DFT results

tetragonal calcium titanium trioxide by HSE06 → volume per atom 11.1 Å³ per atom [experimental value: volume 11.76 Å³/atom (298 K, diffraction)]
SbO₂F (Pnma) by r2SCAN+rVV10 → volume per atom 12.2 Å³ per atom
ScH3 (Fm-3m) by r2SCAN → volume per atom 6.7 Å³ per atom
NaSrCu₂F₇ (C2/c) by r2SCAN → volume per atom 13.2 Å³ per atom
MnFeO₂(OH)₂ (P2₁) by r2SCAN → volume per atom 8.3 Å³ per atom
La₂PoTe (R3̄m) by r2SCAN+rVV10 → volume per atom 35.0 Å³ per atom
ZrCr₂H₄ (I4₁/a) by r2SCAN → volume per atom 8.7 Å³ per atom
Y2Ni2Pb (Cmmm) by r2SCAN → volume per atom 20.8 Å³ per atom
CaCo (P6₃/mmc) by r2SCAN → volume per atom 22.8 Å³ per atom
Ti3CoAl8 (C2/m) by PBE → volume per atom 15.1 Å³ per atom
Rh₆Sn₅B₂ (P6̄2m) by PBE → volume per atom 16.6 Å³ per atom [experimental value: volume 15.92 Å³/atom (diffraction)]
LiMnGeF7 (C2) by r2SCAN+rVV10 → volume per atom 12.0 Å³ per atom